Simulation summary

compound  symmetry  system  functional  remark  magnetic moment [μB per atom]  expt.
VTi2Se4Te2  C2/m  -  r2SCAN+SOC  -  0.17  -
cesium molybdenum fluoride (Cs2MoF5)  P4/mmm  biaxially strained by +0.75% in the (001) plane  r2SCAN+SOC  not the ground state  0.37  -
fct iron platinum  -  -  GGA-PBEsol  -  1.60  net moment 1.7 μB/atom
Eu2NiPdZn2Al4  Amm2  -  r²SCAN  -  1.39  -
Mn-V compound MnV2  I41/amd  -  AM05  -  0.50  -
GdCuO2  P63/mmc  -  TASK  -  1.75  -
A15 Fe  Pm-3n  -  r²SCAN  -  2.68  Fe (bcc, Im-3m): saturation moment per atom 2.2 μB
L12 CrPt3  -  -  WC  -  0.69  saturation moment per atom 0.63 μB (spontaneous magnetization)
cerium lithium germanide (CeLiGe)  P63/mmc  -  GGA-PBEsol  -  0.22  -
Mn5Pt  Cmmm  -  GGA-PBEsol  doubtful  0.16  -
Mn-Pd-Pt-Ni compound Mn3PdPt2Ni6  C2/m  -  GGA-PBEsol  -  1.16  -
CuSeO3  P-1  at 6 GPa  rVV10  not the ground state  0.20  CuSeO3 (Pnma) at ambient pressure: saturation moment per atom 0.16 μB (powder, SQUID magnetometry in 1 T)
silver titanium chromium sulfide (Ag2TiCrS4)  P2/m  lattice fixed to that of Na2TiCrS4  SCAN  -  0.50  -
Cs2V2Br5Cl  Amm2  -  r²SCAN  not the ground state  0.60  -
iron nitride (Fe3N2)  I4/mmm  -  HSE  not the ground state  0.00  -
VCl3  R-3c  -  GGA-PBEsol  -  0.50  -
Nb-Co-Ir compound Nb2CoIr3  R-3m  -  MS-PBEl  -  0.22  -
Ge2MnSe4  R-3m  P = 2 GPa  DFT-LDA  -  0.45  -
Ti-Co-Ga compound TiCo2Ga  I4/mmm  -  GGA-PBEsol  -  0.25  TiCo2Ga (L2_1, Fm-3m): saturation moment per atom 0.2 μB
Ti-Mn-Au compound TiMnAu4  Cmmm  -  r2SCAN+rVV10  -  0.79  -
Ti-Ir-Co-Al compound TiIrCoAl  F-43m  -  GGA-PBEsol  -  0.25  -
MnSF  P3m1  -  r2SCAN+rVV10  not the ground state  1.33  -
XA-type Fe2CoSi  -  +1.5% (001) biaxial strain, out-of-plane dimension fixed  DFT-LDA  -  1.18  unstrained Fe2CoSi (F-43m): saturation moment per atom 1.22 μB (polycrystal, 5 K, SQUID magnetometry at 5 T)
FeRh2In  R-3m  -  DFT-LDA  not the ground state  0.00  -